First-principles data

cubic TaW7 (space group #229), C in an interstitial position by r2SCAN meta-GGA => E_bind (single C interstitial) -1.39 eV, effective volume of one added carbon atom 9.2 Å3, total magnetic moment of the cell with one extra C atom relative to the pristine cell 0.00 Bohr magnetons
monoclinic LaPt2Ge2 (space group #14) by r2SCAN meta-GGA => E_f -1.04 eV atom⁻¹
tetragonal Pt4Cu3Ge (114) surface (space group #139) by r2SCAN meta-GGA => r2SCAN E_ads(H2O, molecular) -0.45 eV
MgZr8 (space group Cmcm) by GGA-PBEsol => theoretical density 6.25 g/cm3, ΔE vs. competing phases 38 meV/atom, DOS at the Fermi level 0.90 per eV per atom
Sr2ZnWO6 (space group I4/m), (112) surface by r2SCAN meta-GGA => γ_surf 1.09 J/m²
tetragonal Cs4OBr2 (space group #139) by r2SCAN meta-GGA => net magnetization 0.00 μB/atom
tetragonal TaSiAs (100) surface (space group #129) by r2SCAN meta-GGA (remark: on (100), next to Ta) => energy barrier for H2 dissociation from the molecularly adsorbed state (r²SCAN) 0.03 eV, H2 dissociation TS energy (r2SCAN) -0.42 eV, r2SCAN dissociative adsorption energy of H2 (adjacent fragments) -1.28 eV
orthorhombic Sr3Au4Al4 (space group #71) by r2SCAN meta-GGA => bulk modulus B 70 GPa
alpha-Ti (11-22) surface (space group #194) by r2SCAN meta-GGA => work function φ 3.68 eV [expt.: Ti (P63/mmc): work function 4.33 eV]
tetragonal Al2GeTe (110) surface (space group #122) by r2SCAN+rVV10 => electron affinity Eea calculated with a semilocal XC functional 3.77 eV, ionization potential (semilocal DFT) 5.07 eV
Ag2In2Se3S (space group C2), interstitial Mg by a hydrogen-like model (on r2SCAN+rVV10's band mass) (remark: a hydrogen-like estimate) => depth of the donor charge transition level from the CBM 0.01 eV, depth of the defect's deepest level from the nearer band edge 0.05 eV
Cu2CdGeSe3S (space group Cm), (010) surface by r2SCAN meta-GGA => r2SCAN E_ads(CH4, molecular) -0.15 eV
monoclinic HfMoSb4 (space group #8) by HSE06+D3 => net magnetization 0.00 μB/atom
K2Hg3Ge2Se8 (space group Aea2), neutral Se vacancy by r2SCAN+rVV10 => change in net magnetic moment per vacancy 0.00 Bohr magnetons
orthorhombic Al5Ge (110) surface (space group #65) by r2SCAN meta-GGA => work function φ 4.37 eV
monoclinic KTl7S8O24F8 (space group #8) by HSE06 hybrid DFT => calculated band gap including spin-orbit coupling 5.97 eV, theoretical density 4.50 g/cm3, ΔE vs. competing phases 1 meV/atom